Simulation summary

Experimentally, unstrained RbNaS (P4/nmm) has a volume of 27.78 Å³/atom (diffraction). We ran PBEsol+D3(BJ) on RbNaS (P4/nmm) (under uniaxial strain of -0.5% in the [001] direction) and found that its mean atomic volume is 25.5 A^3/atom.
We ran DFT (PBEsol) on YPdSi2 (R-3m) and found that its mean atomic volume is 17.6 A^3/atom.